Calculated properties

| compound | space group | system | functional | remark | result | expt. |
|---|---|---|---|---|---|---|
| CdPd5Se | P4/mmm, #123 | - | r²SCAN | - | electronic DOS in a window of about ±0.2 eV centered on the Fermi energy 0.299 states/eV per atom | - |
| InAlSc2YN5 | Cm, #8 | - | r²SCAN | - | total (electronic + ionic) dielectric constant 81 | - |
| Zr3Ta2Al | Cmmm | - | MS-PBEl | - | electronic DOS in a window of about ±0.4 eV centered on the Fermi energy 1.136 states/eV per atom | - |
| L21 GaMnCo2 | - | - | HSE12 | - | electronic DOS in a window of about ±0.2 eV centered on the Fermi energy 0.201 states/eV per atom; near-EF spin polarization 12.17 %; largest on-site spin moment 4.137 μB | ordered moment 3 μB (L21, for Mn) |
| NbO | Pm-3m, #221 | under biaxial strain of +1% in the (110) plane | LDA | - | mean atomic volume 12 Å^3/atom | unstrained NbO (Pm-3m): volume 12.44 Å³/atom (diffraction) |
| La10PN | P2/m, #10 | - | AM05 | - | electronic DOS in a window of about ±0.4 eV centered on the Fermi energy 1.244 states/eV per atom | - |
| Cs2SN2 | R-3m, #166 | - | PBEsol | - | mean atomic volume 27 Å^3/atom | - |
| NbTlNa2O4 | I-42m, #121 | - | r²SCAN | - | mean atomic volume 17 Å^3/atom | - |
| AgIO3 | R3m, #160 | - | r²SCAN+D4 | - | theoretical Eg (direct) 2.442 eV | AgIO3 (Pca21): band gap 3.4 eV (approximate value) |
| AgY2Cd | P4/mmm, #123 | - | PET-MAD-S 1.6 (machine-learned potential) | - | elastic stiffness coefficient c44 36.97 GPa; VRH Poisson's ratio 0.301; polycrystalline longitudinal sound velocity 3.933 km/s; transverse wave speed cT in a polycrystalline solid 2.100 km/s; Debye temperature from elastic wave velocities 239.0 K | - |
| MnPt | R-3m, #166 | - | HSE06 | not the ground state; doubtful | electronic DOS in a window of about ±0.2 eV centered on the Fermi energy 0.862 states/eV per atom; average vF 4.707 10⁵ m/s | - |
| Ca2AuBi | Immm | - | PBEsol | - | mean atomic volume 26 Å^3/atom | - |